Computed values

* Co-Ni-Cu compound CoNiCu3 (R3m), (11-20) surface, 7.4 Å thick film: r2SCAN meta-GGA work function Φ 4.41 eV
* rhombohedral vanadium sesquioxide, point defect Mn(V), with 6.25% manganese: SOGGA D(E) averaged from about 0.4 eV below to about 0.4 eV above E_F 0.765 states/eV per atom, spin polarization near the Fermi level 45.50 %, total spin moment per cell 23.1 μ_B, maximum atom-resolved spin moment 4.000 μ_B
* fergusonite lanthanum niobate (C2/c), point defect Se(O) (site 2 of 2), 1-in-16 replacement: evGW0@r²SCAN computed maximum gap around the Fermi energy 4.299 eV, computed energy of the lowest unoccupied state relative to the highest occupied state 4.299 eV; vs experimental value: undoped LaNbO4 (monoclinic fergusonite, C2/c): band gap = 4.35 eV (powder, UV-vis diffuse reflectance)
* TaNbMo6 (P4/mmm), W substituting for Nb, 1 in 4: mBEEF D(E) averaged from about 0.4 eV below to about 0.4 eV above E_F 0.493 states/eV per atom
* MgZn2-type BaNa2, neutral point defect V(Na) (site 1 of 2), 36-site supercell: HSE06 hybrid DFT D(E) averaged from about 0.4 eV below to about 0.4 eV above E_F 0.736 states/eV per atom
* Hg3SeTe2 (1 0 0) (I-4m2), 6.8 Å thick film: PBEsol+D3 electron affinity 4.14 eV
* Ti-Ag-Al compound Ti2AgAl3 (P3m1), (11-20) surface, 5.8 Å thick film: HSE12s work function Φ 3.83 eV
* Ti3SiC (Cmcm): DFT (PBEsol) unit-cell parameter a 3.120 angstrom, cell parameter along the b axis 10.34 angstrom, lattice parameter c 8.201 angstrom